First-principles data

Q: What does r2SCAN meta-GGA give for hexagonal AuYSi [P-62m]?
A: The mean atomic volume is 19.6 Å³ per atom.
Measurements on AuYSi (P63mc) find a volume of 20.03 Å³/atom (diffraction).

Task: estimate the r2SCAN+rVV10 result for the neutral point defect Vac(Hf) in monoclinic TaHf2Mg3N6 [C2/m] (36-atom cell, from the pure elements) (remark: doubtful: it includes the strain energy of another functional's geometry).
Answer: E_form 5.70 eV